BST50 (space group Fm-3m, cubic) was studied in MACE-MPA-0 (machine-learned potential), where its shear modulus (Hill average) equals 107.4 GPa, its Young's modulus (Hill average) equals 267.2 GPa, its elastic constant C11 equals 299.5 GPa, its elastic constant C12 equals 111.3 GPa, its elastic constant C44 equals 117.3 GPa and its Poisson's ratio (Hill average) equals 0.244.
Within PET-OMat-S+D3(BJ) (machine-learned potential), GaInSeTe (space group P-6m2, hexagonal) is found to have a shear modulus (Hill average) of 15.59 GPa, a Young's modulus (Hill average) of 39.39 GPa, an elastic constant C11 of 66.33 GPa, an elastic constant C12 of 20.77 GPa, an elastic constant C13 of 11.38 GPa and an elastic constant C33 of 40.54 GPa.
Within SevenNet-0 (machine-learned potential), wurtzite aluminum phosphide is found to have a shear modulus (Hill average) of 31.83 GPa, a Young's modulus (Hill average) of 85.00 GPa, an elastic constant C11 of 129.2 GPa, an elastic constant C12 of 69.49 GPa, an elastic constant C13 of 57.01 GPa and an elastic constant C33 of 149.7 GPa.
Within PBEsol, MgCdF4 (space group Cmmm, orthorhombic) is found to have a shear modulus (Hill average) of 28.90 GPa and a Young's modulus (Hill average) of 78.54 GPa.
Within MACE-MPA-0+D3(BJ) (machine-learned potential), GeHf2O6 (space group C2, monoclinic) is found to have a shear modulus (Hill average) of 24.16 GPa and a Young's modulus (Hill average) of 62.57 GPa.
AlGa2P2As (space group P3m1, trigonal) was studied in PET-MAD-S 1.6 (machine-learned potential), where its shear modulus (Hill average) equals 45.73 GPa, its Young's modulus (Hill average) equals 113.8 GPa, its elastic constant C11 equals 143.3 GPa, its elastic constant C12 equals 43.62 GPa, its elastic constant C13 equals 34.57 GPa and its elastic constant C33 equals 155.2 GPa.
Within PET-OMat-S (machine-learned potential), Ti3HfGe4Si4 (space group C2, monoclinic) is found to have a shear modulus (Hill average) of 86.33 GPa, a Young's modulus (Hill average) of 209.3 GPa, a Poisson's ratio (Hill average) of 0.212, a longitudinal speed of sound in a polycrystal of 6.082 km/s, a transverse speed of sound in a polycrystal of 3.675 km/s and an elastic Debye temperature of 483.1 K.
NbAg3O4 (space group C2/c, monoclinic) was studied in MACE-MPA-0 (machine-learned potential), where its shear modulus (Hill average) equals 9.52 GPa, its Young's modulus (Hill average) equals 26.26 GPa, its Poisson's ratio (Hill average) equals 0.380, its longitudinal speed of sound in a polycrystal equals 2.866 km/s, its transverse speed of sound in a polycrystal equals 1.263 km/s and its elastic Debye temperature equals 166.0 K.
Within PET-OMat-S (machine-learned potential), BiSn5 (space group R-3m, rhombohedral) is found to have a shear modulus (Hill average) of 9.42 GPa, a Young's modulus (Hill average) of 25.83 GPa, an elastic constant C11 of 40.06 GPa, an elastic constant C12 of 24.57 GPa, an elastic constant C13 of 43.57 GPa and an elastic constant C33 of 72.87 GPa.
When unstrained AuCu3 (fcc, Fm-3m) is measured, the Young's modulus is 114.74 GPa (polycrystal). Within PET-OMat-S (machine-learned potential), AuCu3 (space group Pm-3m) (on the lattice of AuAg3) is found to have a shear modulus (Hill average) of 4.87 GPa, a Young's modulus (Hill average) of 13.97 GPa, an elastic constant C11 of 46.33 GPa, an elastic constant C12 of 29.96 GPa and an elastic constant C44 of 3.39 GPa.
Ta3Te4 (space group P6_3/m, hexagonal) was studied in MACE-MPA-0 (machine-learned potential), where its shear modulus (Hill average) equals 33.79 GPa, its Young's modulus (Hill average) equals 85.01 GPa, its elastic constant C11 equals 81.36 GPa, its elastic constant C12 equals 30.85 GPa, its elastic constant C13 equals 50.41 GPa and its elastic constant C33 equals 125.1 GPa.
Within PET-OMat-S (machine-learned potential), Ni4Co2FeMn (space group Pmm2, orthorhombic) is found to have a shear modulus (Hill average) of 84.96 GPa, a Young's modulus (Hill average) of 216.2 GPa, a Poisson's ratio (Hill average) of 0.272, a longitudinal speed of sound in a polycrystal of 5.600 km/s, a transverse speed of sound in a polycrystal of 3.134 km/s and an elastic Debye temperature of 465.3 K.
Cu2AgCd (space group P4/mmm, tetragonal) was studied in PET-OMAD-S (machine-learned potential), where its shear modulus (Hill average) equals 36.82 GPa, its Young's modulus (Hill average) equals 99.97 GPa, its elastic constant C11 equals 156.0 GPa, its elastic constant C12 equals 91.08 GPa, its elastic constant C13 equals 108.4 GPa and its elastic constant C33 equals 127.4 GPa.
Within PET-MAD-S 1.6 (machine-learned potential), YIn2N3 (space group P-3m1) is found to have a shear modulus (Hill average) of 96.16 GPa, a Young's modulus (Hill average) of 242.1 GPa, an elastic constant C11 of 323.1 GPa, an elastic constant C12 of 104.1 GPa, an elastic constant C13 of 82.73 GPa and an elastic constant C33 of 321.6 GPa.
Experimentally, Co (Fm-3m) has a Young's modulus of 199.7 GPa (β (fcc), 298 K), a C11 of 225 GPa (298 K), a C12 of 160 GPa (298 K), a C44 of 92 GPa (298 K) and a Poisson's ratio of 0.337 (β (fcc), 298 K). Experimentally, Co (P63/mmc) has a shear modulus of 76.5 GPa. Within MEAM (force field), β-cobalt is found to have a shear modulus (Hill average) of 88.49 GPa, a Young's modulus (Hill average) of 230.6 GPa, an elastic constant C11 of 279.9 GPa, an elastic constant C12 of 152.3 GPa, an elastic constant C44 of 110.2 GPa and a Poisson's ratio (Hill average) of 0.303.
Cu4GaAl7 (space group R3m) was studied in MACE-MPA-0 (machine-learned potential), where its shear modulus (Hill average) equals 47.67 GPa, its Young's modulus (Hill average) equals 122.7 GPa, its elastic constant C11 equals 162.5 GPa, its elastic constant C12 equals 64.44 GPa, its elastic constant C13 equals 61.34 GPa and its elastic constant C33 equals 166.5 GPa.